Crystal, Symmetry, System, Method, Remark, Result, lab value
L12 PtAu3, -, "neutral gold monovacancy, 32-atom cell, Pt-rich", PBEsol, doubtful, formation energy 1.1 eV, -
β-GaAlO3, -, "(100) facet, 11.8 Å film", PBE, -, electron affinity 3.9 eV, -
Zn2SeTe, R3m, "neutral zinc on the selenium site, 28-atom cell, from the pure elements", LDA, doubtful: it includes the strain energy of another functional's geometry, formation energy 4.1 eV, -
Si4GeC3, P-43m, "neutral silicon self-interstitial, 32-atom cell", PBE, -, density of states within about 0.4 eV of the Fermi level 0.078 states/eV per atom, -
Hf5VC2N4, Cm, "tantalum-on-hafnium substitution (site 3 of 5), 1 in 15", r²SCAN, doubtful: it includes the strain energy of another functional's geometry, substitution energy 2.3 eV, -
Ga2SeS, P3m1, "2D sheet, 2 layers", HSE06@PBE, doubtful, ionization energy 6.4 eV, -
Au6Cu, R-3m, -, r²SCAN, -, density of states within about 0.2 eV of the Fermi level 0.283 states/eV per atom, -
PdNiGe2, Pmn2_1, "(100) facet, 3.5 Å film", PBEsol, -, work function 4.9 eV, -
KNi2In9, P6/mmm, -, PBEsol, -, density 7.032 g/cm³; mean distance to the nearest neighbour 2.788 Å; lattice constant a 8.685 Å; lattice constant c 4.301 Å; mean distance from Ni to its 9 nearest neighbours 2.737 Å, "a = 8.791, c = 4.238 Å (293 K, diffraction)"
rutile hafnium oxide, -, "(100) facet, 9.6 Å film", PBEsol, -, mean distance to the nearest neighbour 1.995 Å; distance between the film's outermost nuclei 9.160 Å; shortest distance between two atoms 1.969 Å, -
titanium dioxide, P4_2/nmc, -, PBEsol, -, electron effective mass 0.69 electron masses, "TiO2 (anatase, I41/amd): electron mass 1 m_e (single crystal)"
ScInN2, -, "(010) film, about 8 Å thick ({110} on the underlying cubic axes), with Ga for the outermost Sc", HSE06, -, calculated band gap 0.0 eV, -
In4O3Te3, Cm, "(010) facet, 6.3 Å film", PET-MAD-S 1.6 (machine-learned potential), -, surface energy 0.5 J/m², -
MgZnO2, R3m, "(11-20) facet, 9.8 Å film", PET-OMAD-S (machine-learned potential), -, surface energy 1.2 J/m², -
Al, Fm-3m, "(110) surface, 11.4 Å film", r²SCAN, -, calculated band gap 0.0 eV, "bulk Al (Fm-3m): band gap 0 eV (a metal, no gap)"
NaCl-type thorium mononitride, -, "(001) facet, 7.7 Å film", r2SCAN+rVV10, -, work function 2.5 eV, ThN (Fm-3m): work function 3.1 eV
lanthanum aluminum germanide, I4_1md, -, PBEsol, -, volume 23 Å³ per atom, volume 23.23 Å³/atom (diffraction)
molybdenum trioxide-II, P2_1/m, "2D sheet, 2 layers", vdW-DF2, -, electron affinity 7.0 eV, MoO3 (Pnma): electron affinity 6.4 eV
Al3PAs2, P3m1, "(11-20) facet, 9.9 Å film", rev-vdW-DF2, doubtful: it includes the strain energy of another functional's geometry, surface energy 0.9 J/m², -
CdZn4S4Se, Imm2, "neutral Zn vacancy (site 2 of 4), 30-atom cell", PBE, -, mean outward shift of the defect site's first shell of neighbours 0.020 Å; largest shift of a host atom 0.122 Å, -
aluminum nitride, Fm-3m, "indium-on-aluminum substitution, 1 in 16", PBE, doubtful: it includes the strain energy of another functional's geometry, substitution energy 5.2 eV, -
silicon, -, "(111) facet, 6.3 Å film, hydrogen-capped", r²SCAN, -, electron affinity 3.4 eV, -
CdZn2In2O6, R3m, "neutral zinc on the indium site (5-fold site), 44-atom cell", PBE, -, calculated widest gap near the Fermi level 0.390 eV; calculated gap between filled and empty levels 0.000 eV, -
Sr2NbTiO6, P4/mmm, "neutral O vacancy (next to 2 Nb), 30-atom cell, from the pure elements", SevenNet-0 (machine-learned potential), -, formation energy 5.5 eV, -